Calculated properties

According to PBE+U, V2TlAgO6 [C2/c] has an average volume per atom of 17 A^3/atom. In the lab, V2TlAgO6 (C2/c) shows a volume of 15.63 Å³/atom (diffraction).
According to DFT-PBEsol, lithium orthotantalate [Pmn2_1] has an average volume per atom of 11 A^3/atom. Experimentally, Li3TaO4 (C2/c) has a volume of 9.39 Å³/atom (diffraction).
At the DFT-PBE level, wurtzite BP [P63mc] shows an average volume per atom of 12 A^3/atom. Experiment gives BP (F-43m) a volume of 11.77 Å³/atom (diffraction).
According to PET-MAD-S 1.6 (machine-learned potential), rock-salt aluminum antimonide has an average volume per atom of 23 A^3/atom. Experiment gives AlSb (F-43m) a volume of 28.86 Å³/atom (diffraction).
According to MACE-MPA-0 (machine-learned potential), C49 titanium disilicide [Cmcm] (-2% axial strain in the [010] direction) has an average volume per atom of 14 A^3/atom. In the lab, unstrained TiSi2 (Fddd) shows a volume of 14.14 Å³/atom (diffraction).
According to SevenNet-0 (machine-learned potential), alpha-iron(III) fluoride (remark: not the ground state) has an average volume per atom of 14 A^3/atom. Experimentally, FeF3 (R-3c) has a volume of 12.98 Å³/atom (diffraction).
At the DFT-PBEsol level, Cd2BaPSb [P3m1] shows an average volume per atom of 28 A^3/atom.
According to DFT-PBEsol, NbTa2N3 [P-6] (+1% (10-10) biaxial strain) has an average volume per atom of 11 A^3/atom.
According to SevenNet-l3i5 (machine-learned potential), TiTaBa2O6 [Fm-3m] has an average volume per atom of 14 A^3/atom.
At the SevenNet-0 (machine-learned potential) level, CrBaSb2 [I4/mmm] (-2.25% axial strain in the [001] direction) shows an average volume per atom of 30 A^3/atom.
At the PET-OMat-S (machine-learned potential) level, BaPSe3 [P21/c] (+1.6% uniaxial strain along [001]) shows an average volume per atom of 31 A^3/atom. In the lab, unstrained BaPSe3 (P21/c) shows a volume of 28.68 Å³/atom (diffraction).
At the DFT (LDA) level, MgSiN2 [R-3m] shows an average volume per atom of 8 A^3/atom.